With PBEsol, we obtain for FeIr2Rh (space group Pmm2) (remark: not the ground state) a lattice constant a of 2.675 Å, a lattice constant b of 3.737 Å and a lattice constant c of 5.302 Å.
With r2SCAN, we obtain for FePt3Ni12 (space group I4/mmm) a lattice constant a of 5.100 Å and a lattice constant c of 14.36 Å.
With r2SCAN, we obtain for a substitutional S impurity at the C site (SC) (next to 1 Cr and 5 Mo) in CrMo₅C₆ (space group Imm2, #44) (1 in 12) a lattice constant a of 2.914 Å, a lattice constant b of 16.90 Å, a lattice constant c of 5.043 Å, a mean distance from the doped site to its 6 nearest neighbours of 2.274 Å and a change in volume per atom of 3.290 %.
Calculations on a substitutional Al impurity at the Si site (AlSi) in Cr₃Nb₂Si (space group P6₃/mmc, #194) (1 in 6) with r2SCAN yield a lattice constant a of 4.833 Å, a lattice constant c of 8.159 Å, a mean distance from the doped site to its 6 nearest neighbours of 2.519 Å and a change in volume per atom of 0.506 %.
With r2SCAN, we obtain for K3ZnF6 (space group P-1) a lattice constant a of 5.978 Å, a lattice constant b of 6.003 Å and a lattice constant c of 6.240 Å.
Calculations on Ge substituting for As in InGa4P3As2 (space group I-4m2) (1 in 6) with r2SCAN yield a lattice constant a of 3.949 Å, a lattice constant c of 28.54 Å, a mean distance from the doped site to its 4 nearest neighbours of 2.501 Å and a change in volume per atom of 0.036 %.
With r2SCAN, we obtain for VTi₄Ge₃ (space group C2/c, #15) a lattice constant a of 11.10 Å, a lattice constant b of 9.909 Å and a lattice constant c of 5.004 Å.
With r2SCAN+D3(BJ), we obtain for a substitutional Si impurity at the Se site (SiSe) (site 2 of 2) in NbSe₂ (space group P6₃/mmc, #194) (1 in 32) a lattice constant a of 3.493 Å, a lattice constant c of 24.88 Å, a mean distance from the doped site to its 3 nearest neighbours of 2.498 Å and a change in volume per atom of 0.856 %.
With r2SCAN, we obtain for Mg₂Sr₃ (space group P4/mmm, #123) a lattice constant a of 4.237 Å and a lattice constant c of 22.85 Å.
With r2SCAN, we obtain for a substitutional Cu impurity at the Ag site (CuAg) in AgLa₅ (space group P4/mmm, #123) (1 in 4) a lattice constant a of 3.803 Å, a lattice constant c of 13.88 Å, a mean distance from the doped site to its 8 nearest neighbours of 3.199 Å and a change in volume per atom of -0.686 %.
With r2SCAN, we obtain for a substitutional Au impurity at the Ru site (AuRu) (site 5 of 11) in Rh₃Ru₁₁ (space group P3m1, #156) (3.03% Au) a lattice constant a of 2.706 Å, a lattice constant c of 30.07 Å, a mean distance from the doped site to its 12 nearest neighbours of 2.715 Å and a change in volume per atom of 0.579 %.
With r2SCAN, we obtain for a substitutional Zr impurity at the Sc site (ZrSc) in ordered Sc₀.₅In₀.₅N (space group Pmc2₁, #26) (1 in 8) a lattice constant a of 3.566 Å, a lattice constant b of 6.125 Å, a lattice constant c of 5.536 Å, a mean distance from the doped site to its 4 nearest neighbours of 2.085 Å and a change in volume per atom of 1.224 %.
Calculations on a substitutional C impurity at the Si site (CSi) in high-pressure clinoenstatite (MgSiO₃) (12.5% C) with HSE06 yield a lattice constant a of 9.381 Å, a lattice constant b of 8.824 Å, a lattice constant c of 4.969 Å, a mean distance from the doped site to its 4 nearest neighbours of 1.412 Å and a change in volume per atom of -1.886 %.
Calculations on a substitutional Zn impurity at the Si site (ZnSi) in β-Si₃N₄ (1 in 12) with r2SCAN yield a lattice constant a of 7.653 Å, a lattice constant c of 2.933 Å, a mean distance from the doped site to its 4 nearest neighbours of 1.914 Å and a change in volume per atom of 2.994 %.
With r2SCAN, we obtain for ordered Cd₀.₇₅Hg₀.₂₅Te (space group P3m1, #156) a lattice constant a of 4.635 Å and a lattice constant c of 15.20 Å.
With r2SCAN, we obtain for Cu₂Ag₃ (space group P4/mmm, #123) a lattice constant a of 2.868 Å, a lattice constant c of 18.18 Å, a density of 10.01 g/cm³, a mean distance to the nearest neighbour of 2.656 Å and a shortest distance between two atoms of 2.462 Å.
With r2SCAN, we obtain for a substitutional Fe impurity at the Rh site (Fe_Rh) in CuRhV₆ (space group Pm-3, #200) (1 in 4) a lattice constant a of 4.694 Å, a mean distance from the doped site to its 12 nearest neighbours of 2.579 Å and a change in volume per atom of -1.098 %.
Calculations on Si substituting for In (site 2 of 5) in In5GaSe6 (space group P3m1) (1 in 20) with r2SCAN+D3(BJ) yield a lattice constant a of 3.977 Å, a lattice constant c of 24.98 Å, a mean distance from the doped site to its 4 nearest neighbours of 2.424 Å and a change in volume per atom of -0.592 %.
Calculations on N substituting for S (3-fold site) in Hf5S8 (space group R-3m) (1 in 16) with r2SCAN yield a lattice constant a of 7.127 Å, a lattice constant c of 17.82 Å, a mean distance from the doped site to its 3 nearest neighbours of 2.053 Å and a change in volume per atom of -0.689 %.
With r2SCAN, we obtain for LiCa2ReO6 (space group C2/m) a lattice constant a of 9.412 Å, a lattice constant b of 5.412 Å and a lattice constant c of 5.461 Å.
With r2SCAN, we obtain for a substitutional Sb impurity at the Hf site (SbHf) in tetragonal HfSrO₃ (1 in 6) a lattice constant a of 5.754 Å, a lattice constant c of 8.323 Å, a mean distance from the doped site to its 6 nearest neighbours of 2.116 Å and a change in volume per atom of 0.747 %.
In experiments on MoVO5 (P4/n), a = 6.608 Å. With r2SCAN+rVV10, we obtain for MoVO₅ (space group P4/n, #85) a lattice constant a of 6.534 Å.
Calculations on a substitutional Sb impurity at the Pd site (SbPd) (10-fold site) in Pd₃S (space group Cmcm, #63) (2.08% Sb) with r2SCAN yield a lattice constant a of 7.359 Å, a lattice constant b of 5.371 Å, a lattice constant c of 6.452 Å, a mean distance from the doped site to its 2 nearest neighbours of 2.729 Å and a change in volume per atom of 0.992 %.
With r2SCAN, we obtain for a substitutional Ni impurity at the Pt site (NiPt) (next to 12 Pt) in SnPt₇ (space group Fm-3m, #225) (1 in 28) a lattice constant a of 7.948 Å, a mean distance from the doped site to its 12 nearest neighbours of 2.770 Å and a change in volume per atom of -0.697 %.
With r2SCAN, we obtain for a substitutional As impurity at the Ga site (AsGa) in pyroxene-type GaBiO₃ (25% As) a lattice constant a of 5.429 Å, a lattice constant b of 5.124 Å, a lattice constant c of 10.71 Å, a mean distance from the doped site to its 4 nearest neighbours of 2.102 Å and a change in volume per atom of 5.979 %.
Calculations on Sn substituting for As (site 4 of 4) in In6AlP3As4 (space group Cm) (1 in 12) with PBEsol yield a lattice constant a of 6.712 Å, a lattice constant b of 3.879 Å, a lattice constant c of 22.88 Å, a mean distance from the doped site to its 6 nearest neighbours of 2.976 Å and a change in volume per atom of 1.107 %.
With r2SCAN, we obtain for AuPd₃La₂Sb₄ (space group P-4m2, #115) a lattice constant a of 4.714 Å and a lattice constant c of 10.53 Å.
Calculations on ZnGeTe (space group P3m1, #156) with PBEsol yield a lattice constant a of 3.967 Å, a lattice constant c of 4.807 Å, a density of 6.731 g/cm³, a mean distance to the nearest neighbour of 2.717 Å and a mean distance from Te to its 6 nearest neighbours of 2.867 Å.
Calculations on Pt₃S₂Se₂Te₂ (space group P3m1, #156) with r2SCAN+D3(BJ) yield a lattice constant a of 3.786 Å and a lattice constant c of 15.33 Å.
Calculations on a substitutional Mg impurity at the In site (MgIn) in ordered In₀.₂₅Ga₀.₇₅ (space group P4mm, #99) (1 in 8) with PBEsol yield a lattice constant a of 4.119 Å, a lattice constant c of 4.629 Å, a mean distance from the doped site to its 12 nearest neighbours of 2.962 Å and a change in volume per atom of -1.000 %.
With r2SCAN, we obtain for La₈As₃PS₄ (space group R-3m, #166) a lattice constant a of 8.553 Å and a lattice constant c of 20.79 Å.
With r2SCAN, we obtain for a substitutional Au impurity at the Ti site (AuTi) in ZnTi₂N MAX phase (25% Au) a lattice constant a of 3.046 Å, a lattice constant c of 13.96 Å, a mean distance from the doped site to its 3 nearest neighbours of 2.630 Å and a change in volume per atom of 7.852 %.